PET-OMAD-S (machine-learned potential) gives Nb₃NiZn (I4mm) (+1.6% uniaxial strain along [100]) a V/N of 15.4 Å3/atom.

GFN1-xTB (tight binding) gives β-SiC (+3% biaxial strain in the (111) plane) a V/N of 11.8 Å3/atom. Measurements on unstrained SiC (F-43m) find a volume of 10.35 Å³/atom (diffraction).

GGA-PBE gives CrB-type HfAl a V/N of 19.1 Å3/atom.

LDA gives CuSiO₃ (Pmn2₁) a V/N of 11.5 Å3/atom. In the lab, CuSiO3 (R-3) shows a volume of 15.50 Å³/atom (diffraction).

GGA-PBEsol predicts that LaTaO₄ (Pmn2₁) has a V/N of 24.0 Å3/atom. In experiments on LaTaO4 (Cmc21), the volume is 13.63 Å³/atom (diffraction).

GGA-PBEsol predicts that PdNi3Si8 (Cmmm) has a V/N of 13.8 Å3/atom.

GGA-PBEsol predicts that löllingite-type RuAs₂ has a V/N of 16.6 Å3/atom. As measured, RuAs2 (Pnnm) has a volume of 16.61 Å³/atom (diffraction).

SevenNet-0+D3(BJ) (machine-learned potential) predicts that Ba₃ZrTi₂O₉ (Cmm2) has a V/N of 13.8 Å3/atom.

GGA-PBEsol predicts that TaHf₄C₂N₃ (R3̄m) (+2.4% biaxial strain in the (0001) plane) has a V/N of 11.8 Å3/atom.

PET-MAD-S 1.6 (machine-learned potential) gives NbWCN (Pmn2₁) a V/N of 10.8 Å3/atom.

LDA gives GeSiCSn (R3m) a V/N of 17.7 Å3/atom.

PBE+D3(BJ) gives Mg₄CuO₅ (I4/m) a V/N of 9.6 Å3/atom.